Computed values

formula & space group & case & expt. & functional & result \\
\hline
chalcopyrite CuGaS2 & I-42d & - & density 4.35 g/cm³ (gallite, calculated from X-ray cell), a = 5.35, c = 10.46 Å (chalcopyrite, 298 K) & DFT-PBE & density 4.270 g/cm³; mean distance to the nearest neighbour 2.316 Å; lattice constant a 5.373 Å; lattice constant c 10.63 Å; mean distance from the Ga site to its 4 nearest neighbours 2.323 Å \\
monoclinic Tl$_6$BiSbO$_6$ & No. 8 & - & - & DFT-PBE & density 7.839 g/cm³; mean distance to the nearest neighbour 2.278 Å; lattice constant a 7.987 Å; lattice constant b 9.991 Å; lattice constant c 9.013 Å; β of the conventional cell 103.2 ° \\
trigonal In$_5$ScN$_6$ & No. 157 & - & - & DFT (LDA) & density 6.585 g/cm³; mean distance to the nearest neighbour 2.107 Å; lattice constant a 6.046 Å; lattice constant c 5.600 Å; mean distance from the Sc site to its 4 nearest neighbours 2.075 Å \\
cubic GaHg & No. 198 & under uniaxial strain of +1% in the [001] direction & - & DFT-PBE & density 9.667 g/cm³; mean distance to the nearest neighbour 2.960 Å; shortest distance from Ga to its first shell of neighbours 2.960 Å; longest distance from Ga to its first shell of neighbours 3.572 Å; mean transverse strain -0.578 % \\
rhombohedral ordered Mg$_{0.5}$Zn$_{0.5}$O & No. 166 & - & - & DFT-PBEsol & density 5.294 g/cm³; mean distance to the nearest neighbour 2.111 Å; lattice constant a 3.007 Å; lattice constant c 14.62 Å; shortest distance from Zn to another atom 2.141 Å \\
monoclinic LaTaO$_4$ (lanthanum orthotantalate) & No. 13 & - & - & DFT (r2SCAN) & density 7.691 g/cm³; mean distance to the nearest neighbour 2.007 Å; lattice constant a 5.321 Å; lattice constant b 5.718 Å; lattice constant c 5.484 Å; β of the conventional cell 96.62 ° \\
CsCl-type ruthenium monoaluminide & - & - & density 7.95 g/cm³ (B2), a = 2.992 Å (quoted from Fleischer et al.) & DFT (LDA) & density 8.216 g/cm³; mean distance to the nearest neighbour 2.562 Å; lattice constant a 2.958 Å; mean distance from the Al site to its 8 nearest neighbours 2.562 Å \\
orthorhombic AgCuSn$_2$ & No. 58 & - & - & DFT-PBE & density 7.877 g/cm³; mean distance to the nearest neighbour 2.720 Å; lattice constant a 5.349 Å; lattice constant b 7.368 Å; lattice constant c 4.373 Å; mean distance from the Ag site to its 8 nearest neighbours 2.803 Å \\